rhombohedral ordered ZnAl1.5Ga0.5O4 (space group R-3m)
functional: MACE-MPA-0 (machine-learned potential)
shear modulus (Hill average): 90.41 GPa
Young's modulus (Hill average): 233.1 GPa
highest zone-centre vibration of the computed cell: 699.4 cm⁻¹
energy of mixing from ZnGa2O4 and ZnAl2O4 in the Fd-3m structure: 7.454 meV/atom
Poisson's ratio (Hill average): 0.289
longitudinal speed of sound in a polycrystal: 7.935 km/s

monoclinic PbS (space group P2_1/m)
functional: DFT (LDA)
remark: without LO-TO splitting
highest zone-center phonon frequency: 258 cm-1
experiment: PbS (Fm-3m): highest zone-centre phonon = 65 cm⁻¹ (at 300 K)

ilmenite-type LiNbO3
functional: PBEsol+DMFT
largest lasting moment of a d shell in the paramagnet: 0.038 μB
largest instantaneous moment of a d shell: 1.366 μB

orthorhombic CaGa2Se4 (space group Cccm)
functional: DFT-r2SCAN
formation energy: -1.17 eV/atom

monoclinic Sn2PtS3Se3 (space group Cm), at 3 GPa
functional: r2SCAN+rVV10
longest distance from Pt to its first shell of neighbours: 2.508 Å
change in volume: -7.607 %

trigonal HgSnSeTe (space group P3m1), on the lattice of HgZnSeTe
functional: DFT-HSE06
density of states within about 0.4 eV of the Fermi level: 0.170 states/eV per atom

Pb4CdTe5 (space group R-3m)
functional: GFN1-xTB (tight binding)
bulk modulus: 78 GPa

orthorhombic HRhSe2 (space group Pmn2_1), on the lattice of HRhS2
functional: rVV10
remark: without LO-TO splitting
highest zone-center phonon frequency: 2150 cm-1